First-principles data

* HfNF (R-3m): PET-MAD-S 1.6 (machine-learned potential) cell volume per atom 11.5 A^3/atom
* SnSi5 (I-4m2): GFN1-xTB (tight binding) cell volume per atom 23.4 A^3/atom
* ZrTi2Te6 (P-31m): LDA cell volume per atom 26.3 A^3/atom
* NiAl (Pmmn): SCAN+rVV10 cell volume per atom 12.0 A^3/atom; vs experiment: NiAl (Pm-3m): volume = 11.96 Å³/atom (diffraction)